Task: estimate the GGA-PBEsol result for spinel CdGa2O4 (space group Fd-3m).
Answer: orientationally averaged electronic relative permittivity εr,∞ 4.598, orientationally averaged refractive index in the long-wavelength limit 2.144 and birefringence (ne − no) 0.000

Task: estimate the GGA-PBE result for zinc blende beryllium selenide (space group F-43m).
Answer: orientationally averaged electronic relative permittivity εr,∞ 6.006, orientationally averaged refractive index in the long-wavelength limit 2.451 and birefringence (ne − no) 0.000
Measurements on it find an electronic permittivity of 6.1.

Task: estimate the r²SCAN result for ordered Sn0.25Ge0.75O2 (space group C2).
Answer: orientationally averaged electronic relative permittivity εr,∞ 2.926 and orientationally averaged refractive index in the long-wavelength limit 1.711

Q: What does r²SCAN+D3(BJ)-ATM give for sulvanite copper niobium selenide (space group P-43m)?
A: The orientationally averaged electronic relative permittivity εr,∞ is 7.149, the orientationally averaged refractive index in the long-wavelength limit is 2.674 and the birefringence (ne − no) is 0.000.